First-principles data

Formula; Space group; System; Theory; Remark; Result; expt.
B2 NiTi; Pm-3m; -; PBE; -; heat of formation -0.35 eV per atom; formation enthalpy = -0.351 eV/atom (B2, 298.15 K, calorimetry)
SnSiO4; F-43m; -; SevenNet-0 (machine-learned potential); -; "polycrystalline longitudinal sound velocity 7.232 km/s; transverse acoustic velocity v_T in polycrystalline form 3.049 km/s; Debye temperature derived from elastic moduli 361.8 K"; -
rhombohedral AlGa3O8Zn2; R-3m; ε_biax = +0.75% in the (0001) plane; PBEsol; -; electron effective mass 0.26 m_e; -
tetragonal Ba4Bi3KO; I4/mcm; using the KBa4Sb3O cell parameters; SevenNet-0 (machine-learned potential); -; "shear modulus (VRH average) 9.27 GPa; Hill-averaged Young's modulus 24.58 GPa; elastic stiffness constant C11 35.44 GPa; elastic stiffness constant C12 13.11 GPa; elastic stiffness constant C13 19.57 GPa; elastic stiffness constant C33 37.50 GPa"; -
vacancy-ordered double perovskite Cs2SnBr6; Fm-3m; -; GW (G0W0 from PBE); -; calculated minimum direct band gap 3.221 eV; -
SiSn; R-3m; +2% biaxial strain in the (11-20) plane; LDA; -; V/N 26.9 A^3/atom; -
tetragonal As2MnO4; P42/mbc; -; PBEsol; not the ground state; V/N 15.0 A^3/atom; -
tetragonal C3Ge2HfSi4; I-4m2; -; GFN1-xTB (tight binding); doubtful: it relaxed to a cell whose proportions differ from the given one's by over 8%; V/N 15.8 A^3/atom; -
BaSrZr2O6; Amm2; +2.4% biaxial strain in the (100) plane, other dimensions held; MACE-MPA-0 (machine-learned potential); -; "E_strain 16.77 meV per atom; half-trace of the in-plane stress tensor (compression negative) 6.696 GPa"; -
trigonal FMgNZn; P3m1; -; PBE; -; V/N 14.3 A^3/atom; -
ScGaN2; R-3m; -; PBE; -; ε(0) 53.0; -
CuPt-ordered AsIn2P; -; -; PBEsol; -; "lattice parameter a 4.222 Å; unit-cell edge length c 20.70 Å; mass per unit volume 5.231 g/cm3; mean nearest-neighbor separation 2.566 Å; minimum first-shell distance around In 2.544 Å; largest In–ligand distance in the first coordination shell 2.628 Å"; -
monoclinic zirconium dioxide; P21/c; using the TiO2 cell parameters; SCAN; doubtful; electron effective mass 0.95 m_e; -
As2S3; -; sheet; PBE; -; "mean nearest-neighbor separation 2.323 Å; height difference Δz between the highest and lowest atoms 6.143 Å; lattice parameter a 3.581 Å; unit-cell parameter b 9.194 Å; average S-site bond length (first coordination sphere) 2.507 Å"; -
rock-salt tantalum monocarbide; Fm-3m; -; LDA; -; "density of electronic states g(E) within roughly 0.2 eV on either side of the Fermi level 0.316 states/eV per atom; mean carrier speed at the Fermi energy 9.486 10⁵ m/s"; -
rhombohedral N3Nb2Ta; R32; -; r²SCAN; -; "lattice parameter a 5.107 Å; unit-cell edge length c 8.642 Å; mass per unit volume 10.43 g/cm3; mean nearest-neighbor separation 2.225 Å"; -
tetragonal MoO6W; P4cc; ε_biax = -1.5% in the (001) plane; LDA; doubtful; electron effective mass 0.24 m_e; -
NaBiO2; P21/m; -; PBEsol; -; electron effective mass 0.44 m_e; -
akimotoite (MgSiO3); R-3; -; PBEsol; -; "lattice parameter a 4.748 Å; unit-cell edge length c 13.58 Å; mass per unit volume 3.773 g/cm3; mean nearest-neighbor separation 1.818 Å; minimum first-shell distance around Mg 1.996 Å; largest Mg–ligand distance in the first coordination shell 2.174 Å"; a = 4.72, c = 13.52 Å (ilmenite), density = 3.8 g/cm³ (ilmenite, 298 K)
tetragonal Mn2Sb; P4/nmm; -; PET-OMat-S (machine-learned potential); -; V/N 16.8 A^3/atom; volume = 18.17 Å³/atom (diffraction)
B2 FeRh; Pm-3m; -3% biaxial strain in the (001) plane; PBEsol; -; "mass per unit volume 10.26 g/cm3; mean nearest-neighbor separation 2.559 Å; minimum first-shell distance around Rh 2.559 Å; largest Rh–ligand distance in the first coordination shell 2.559 Å; ε_⊥ (normal to the (001) plane) 4.840 %"; -
rhombohedral MgSb2Si; R3m; -; SCAN; -; "density of electronic states g(E) within roughly 0.2 eV on either side of the Fermi level 0.294 states/eV per atom; mean carrier speed at the Fermi energy 3.675 10⁵ m/s"; -
monoclinic CuNa2O6Si2; P21/c; -; PBE+U+D3(BJ); -; "hole conductivity effective mass (directional harmonic mean) 4.787 m_e; largest single-site spin moment (m_max) 0.670 μ_B"; -
orthorhombic titanium orthosilicate; Cmmm; using the SnSiO4 cell parameters; PBEsol0; -; calculated bandgap 3.31 eV; -